Computed values

PBE+D4 run on In5P4As [I-4m2], +0.75% biaxial strain in the (001) plane finished: energy relative to the unstrained cell = 0.766 meV/atom, mean in-plane stress, positive in tension = 0.601 GPa
PET-MAD-S 1.6 (machine-learned potential) run on monoclinic AgZn₂InSe₄ [Pm], -2.4% biaxial strain parallel to (001) finished: volume = 25 Å³/atom
EAM (force field) run on orthorhombic TiTaAl₆ [Cmmm], -3% biaxial strain parallel to (001) (remark: doubtful: it relaxed to a cell whose proportions differ from the given one's by over 8%) finished: volume = 16 Å³/atom
HSE06@PBE run on trigonal Ba₃P₆N₈O₆ [P3̄], [11̄00]–[112̄0] shear strain: +1.5% finished: calculated band gap = 6.0 eV
RPBE run on YInN2 [P3m1] finished: formation energy = -0.6 eV/atom
EAM (force field) run on triclinic AlCu [P1̄], uniaxial [001] strain of +2% finished: volume = 14 Å³/atom; vs observed: unstrained AlCu (C2/m): volume 14.03 Å³/atom (diffraction)
DFT-PBEsol run on L12 Ag₃In, at a pressure of 15 GPa finished: calculated band gap = 0.0 eV
DFT-PBEsol run on cubic KBr [Pm3̄m], at a pressure of 8 GPa finished: volume = 24 Å³/atom; vs observed: KBr (Fm-3m) at ambient pressure: volume 35.69 Å³/atom (diffraction)